First-principles data

formula & space group & method & remark & result & measured \\
\hline
orthorhombic distrontium silicide & - & r²SCAN+rVV10 & - & G-modulus 19 GPa; E-modulus 48 GPa & - \\
Li2MnTeO6 & R3 & r²SCAN+U & - & maximum on-site magnetic moment 2.62 μ_B; μ_0M_s 0.37 T; ferromagnetic stabilization energy relative to the lowest competing magnetic order 5 meV per magnetic atom & - \\
CsLi2Sb & Pmmn & r²SCAN+rVV10 & - & ΔEf -0.7 eV/atom & - \\
CaNaP & F-43m & derived from r²SCAN and from AFQMC on cohesion (with the RPA's size correction) & - & AFQMC cohesive energy density 0.12 eV/Å³ & - \\
CaFeO3 & Pnma & r²SCAN & the magnetic order is undecided & maximum on-site magnetic moment 3.43 μ_B; μ_0M_s 0.00 T; magnitude of the spin polarisation of the Fermi-level density of states 0.00 %; ferromagnetic stabilization energy relative to the lowest competing magnetic order -2 meV per magnetic atom & ordered moment 3.5 μB (for Fe, the larger of two Fe moments, in a spiral model, at 15 K, by neutron diffraction, on a powder) \\
NdScO3 & Pnma & r²SCAN+U & 4f levels left out & calculated energy gap 4.9 eV & NdScO3 (Pnma): band gap 5.52 eV (film, ellipsometry) \\
Rh2FeSn & I4/mmm & OFR2 & - & net magnetization 1.0 μB/atom & saturation moment per atom 0.76 μB (tetragonally distorted Heusler, from low-field study) \\
Ag2CdSiTe4 & I-42m & the RPA on the volume (on r²SCAN's orbitals) & - & RPA atomic volume 31.10 Å3/atom & - \\
L12 FeNi3 & Pm-3m & r²SCAN & not an altermagnet & maximum spin polarization of the current over all directions 0.00 %; maximum altermagnetic spin splitting 0.00 eV; average AM spin splitting 0.000 eV & - \\
SeSi4Te3 & P2/c & r²SCAN+rVV10 & - & ΔEf 0.2 eV/atom & - \\
Al3Ga2Ta2Zn & P-4m2 & r²SCAN & - & theoretical density 8.65 g cm⁻³; energy above the lowest-energy combination of other phases 19 meV/atom; cohesive energy 4.51 eV/atom; density of states at the Fermi level 0.24 per eV per atom & - \\
Co2NiTa & R-3m & r²SCAN & the magnetic order is undecided & net magnetization 0.2 μB/atom & - \\
AgGaS5Zn3 & C2221 & r²SCAN+rVV10 & - & cell volume per atom 20 Å3/atom & - \\
FeO8W2Y & P-1 & r²SCAN+U & - & G-modulus 52 GPa; E-modulus 138 GPa & - \\
Ca5N6Re2 & C2/c & HSE06 & - & calculated energy gap 1.0 eV & - \\
As2BRb3 & C2/c & HSE06 & - & cell volume per atom 35 Å3/atom & volume 34.62 Å³/atom (diffraction) \\